We ran DFT (PBE) on Tl3NiCl5 (space group I4/mcm) and found that its maximum local magnetic moment is 1.40 μB, its magnetization is 0.00 T and its energy of the lowest non-ferromagnetic order relative to the ferromagnetic state is -3 meV per magnetic atom.
When Ni3Mn4F14 (space group C2/m) is calculated with r2SCAN+U, the maximum local magnetic moment is 4.25 μB, the magnetization is 0.65 T and the energy of the lowest non-ferromagnetic order relative to the ferromagnetic state is -30.2 meV per magnetic atom.
When ScMn₂LiO₆ (space group R3) is calculated with r2SCAN+U (remark: the magnetic order is undecided), the maximum local magnetic moment is 2.63 μB, the magnetization is 0.70 T and the energy of the lowest non-ferromagnetic order relative to the ferromagnetic state is -1 meV per magnetic atom.
When plutonium tetrafluoride (space group Ccc2) is calculated with DFT (r2SCAN), the maximum local magnetic moment is 3.57 μB, the magnetization is 0.71 T and the energy of the lowest non-ferromagnetic order relative to the ferromagnetic state is 3 meV per magnetic atom.
We ran r2SCAN+rVV10 on CoCs₂O₂ (space group I4/mmm) and found that its maximum local magnetic moment is 2.20 μB, its magnetization is 0.00 T and its energy of the lowest non-ferromagnetic order relative to the ferromagnetic state is -1 meV per magnetic atom.
We ran DFT (PBE) on Fe₆TaGe₆ (space group P6/mmm) and found that its maximum local magnetic moment is 2.04 μB, its magnetization is 0.00 T, its Fermi-level spin polarization magnitude is 0.0 % and its energy of the lowest non-ferromagnetic order relative to the ferromagnetic state is -46 meV per magnetic atom.
We ran DFT (r2SCAN) on Mn₂Mg₂Sr₂Ge₃ (space group I4mm) and found that its maximum local magnetic moment is 4.06 μB, its magnetization is 0.00 T and its energy of the lowest non-ferromagnetic order relative to the ferromagnetic state is -259.7 meV per magnetic atom.
We ran DFT (r2SCAN) on Nb₂CeCsO₇ (space group P4/mmm) and found that its maximum local magnetic moment is 0.92 μB, its magnetization is 0.00 T and its energy of the lowest non-ferromagnetic order relative to the ferromagnetic state is -5 meV per magnetic atom.
When cesium sodium hexacyanoferrate(III) (space group P2₁/c) is calculated with DFT (r2SCAN) (remark: the magnetic order is undecided), the maximum local magnetic moment is 0.87 μB, the magnetization is 0.04 T and the energy of the lowest non-ferromagnetic order relative to the ferromagnetic state is 0.0 meV per magnetic atom.
When Tl3CrCl5 (space group I4/mcm) is calculated with r2SCAN+U+rVV10, the maximum local magnetic moment is 3.33 μB, the magnetization is 0.00 T and the energy of the lowest non-ferromagnetic order relative to the ferromagnetic state is -4 meV per magnetic atom.
We ran r2SCAN+rVV10 on Cs2BeCrCl6 (space group P-1) and found that its maximum local magnetic moment is 3.39 μB, its magnetization is 0.00 T and its energy of the lowest non-ferromagnetic order relative to the ferromagnetic state is -51 meV per magnetic atom.
When Mn₂CoF₆ (space group C2/m) is calculated with r2SCAN+U, the maximum local magnetic moment is 4.27 μB, the magnetization is 0.00 T and the energy of the lowest non-ferromagnetic order relative to the ferromagnetic state is -14 meV per magnetic atom.
When cobalt(II) hydroxide (space group Fdd2) is calculated with DFT (r2SCAN), the maximum local magnetic moment is 2.41 μB, the magnetization is 0.00 T and the energy of the lowest non-ferromagnetic order relative to the ferromagnetic state is -53 meV per magnetic atom.
When Ni₅KSb₂ (space group R-3m) is calculated with r2SCAN+rVV10 (remark: the magnetic order is undecided), the maximum local magnetic moment is 0.33 μB, the magnetization is 0.07 T, the Fermi-level spin polarization magnitude is 14 % and the energy of the lowest non-ferromagnetic order relative to the ferromagnetic state is 0.0 meV per magnetic atom.
When CuCs₄O₄ (space group P-42₁c) is calculated with DFT (r2SCAN) (remark: the magnetic order is undecided), the maximum local magnetic moment is 1.03 μB, the magnetization is 0.15 T and the energy of the lowest non-ferromagnetic order relative to the ferromagnetic state is 1 meV per magnetic atom.
We ran r2SCAN+rVV10 on Co₃Mn₂O₁₀H₄ (space group Cm) and found that its maximum local magnetic moment is 3.20 μB, its magnetization is 0.00 T and its energy of the lowest non-ferromagnetic order relative to the ferromagnetic state is -47 meV per magnetic atom.
We ran r2SCAN+rVV10 on Pt₂NiCo (space group P4/mmm) and found that its maximum local magnetic moment is 2.21 μB, its magnetization is 0.84 T, its Fermi-level spin polarization magnitude is 60 % and its energy of the lowest non-ferromagnetic order relative to the ferromagnetic state is 48 meV per magnetic atom.
We ran DFT (r2SCAN) on Cu₂CoLi (space group P-6m2) (remark: the magnetic order is undecided) and found that its maximum local magnetic moment is 1.90 μB, its magnetization is 0.00 T, its Fermi-level spin polarization magnitude is 0.0 % and its energy of the lowest non-ferromagnetic order relative to the ferromagnetic state is -2 meV per magnetic atom.
We ran r2SCAN+U on CrMn₃O₆ (space group Ibca) and found that its maximum local magnetic moment is 3.43 μB, its magnetization is 1.68 T, its Fermi-level spin polarization magnitude is 100 % and its energy of the lowest non-ferromagnetic order relative to the ferromagnetic state is 7 meV per magnetic atom.
We ran r2SCAN+U on CoPb₂TeO₆ (space group P2₁/c) and found that its maximum local magnetic moment is 2.63 μB, its magnetization is 0.00 T and its energy of the lowest non-ferromagnetic order relative to the ferromagnetic state is -14 meV per magnetic atom. When CoPb2TeO6 (P21/c) is measured, the ordered moment is 2.43 μB (for Co, at 5 K, by neutron diffraction, on a powder).
We ran DFT (PBE) on CrCsBr₂Cl₂ (space group C2/c) and found that its maximum local magnetic moment is 2.65 μB, its magnetization is 0.14 T and its energy of the lowest non-ferromagnetic order relative to the ferromagnetic state is 0.0 meV per magnetic atom.
When Ni₉O₁₀ (space group C2/m) is calculated with r2SCAN+U, the maximum local magnetic moment is 1.66 μB and the energy of the lowest non-ferromagnetic order relative to the ferromagnetic state is -64 meV per magnetic atom.
When CrScH₄ (space group P4/mmm) is calculated with DFT (r2SCAN), the maximum local magnetic moment is 2.51 μB, the magnetization is 0.74 T, the Fermi-level spin polarization magnitude is 27 % and the energy of the lowest non-ferromagnetic order relative to the ferromagnetic state is 93.2 meV per magnetic atom.
We ran r2SCAN+rVV10 on TiRbBr₃ (space group Cmcm) and found that its maximum local magnetic moment is 1.43 μB, its magnetization is 0.00 T and its energy of the lowest non-ferromagnetic order relative to the ferromagnetic state is -148 meV per magnetic atom.